Compound & Symmetry & Case & Theory & Remark & Result & expt. \\
\hline
Li2CaZrAs4 & P4mm & +1.5% biaxial strain in the (110) plane & r2SCAN & - & lattice parameter a 3.810 Å; lattice constant c 10.75 Å; mass density 4.737 g/cc; ⟨d$_{NN}$⟩ 2.687 Å; shortest bond length from Ca to its first coordination sphere 2.994 Å; longest Ca–X distance (X = first-shell neighbor) 3.221 Å & - \\
WAu2Ni2 & C2/m & - & r2SCAN & - & electronic DOS in a window of about ±0.2 eV centered on the Fermi energy 0.387 states/eV per atom & - \\
V3Ni & Pm-3n & -2% uniaxial strain along [111] & r2SCAN & - & electronic DOS in a window of about ±0.2 eV centered on the Fermi energy 1.360 states/eV per atom; energy relative to the unstrained structure 3.569 meV per atom; σ$_{uniaxial}$ (tensile > 0) -4.536 GPa & - \\
NaCaTlSi & F-43m & - & PET-OMat-S (machine-learned potential) & without LO-TO splitting & highest phonon wavenumber at q = 0 (without LO–TO splitting) 172 cm-1 & - \\
C$_{4}$H$_{12}$I$_{4}$N$_{2}$ & No. 2 & external pressure of 3 GPa & rVV10 & - & cell volume per atom 13 Å^3/atom & C4H12I4N2 (P-1) at ambient pressure: volume = 14.74 Å³/atom (295 K, diffraction) \\
C15 TaV2 & Fd-3m & - & PBEsol & - & ν$_{H}$ 0.411; aggregate compressional wave velocity V$_{P}$ 4.985 km s⁻¹; transverse wave speed c$_{T}$ in a polycrystalline solid 1.939 km s⁻¹; elastic Debye temperature θ$_{D}$ 267.7 K & Poisson's ratio = 0.375 (300 K, resonant ultrasound spectroscopy), Debye temperature = 295 K (polycrystal, from elastic constants, resonant ultrasound spectroscopy) \\
BiO$_{2}$SbSe & No. 65 & under biaxial strain of -2.25% in the (001) plane & r2SCAN & - & longest Bi–X distance (X = first-shell neighbor) 2.348 Å; out-of-plane strain normal to (001) 1.187 % & - \\
P$_{2}$PbPd$_{7}$ & No. 139 & under biaxial strain of +1.2% in the (001) plane & PBEsol & doubtful & electronic DOS in a window of about ±0.2 eV centered on the Fermi energy 0.439 states/eV per atom & - \\
Ag4SiCS6 & Pm & - & PBEsol & - & median optical transition energy E$_{med}$ 4.066 eV & - \\
Rh$_{3}$Zn & No. 44 & (100)-plane biaxial strain: +1.5%, cell clamped out of plane & PET-MAD-S 1.6 (machine-learned potential) & - & energy relative to the unstrained structure 9.286 meV per atom; average in-plane stress (σ$_{xx}$ + σ$_{yy}$)/2 (tensile > 0) 7.007 GPa & - \\
BiGe$_{2}$NbO$_{6}$ & No. 146 & - & rev-vdW-DF2 & - & reciprocal of the direction-averaged inverse hole effective mass 0.846 m_0 & - \\
3R-S$_{2}$Ta & - & ε_[1-100] = -1%, uniaxial & vdW-DF-C09 & - & electronic DOS in a window of about ±0.2 eV centered on the Fermi energy 0.773 states/eV per atom; avg. Fermi velocity v$_{F}$ 2.636 10⁵ m/s & - \\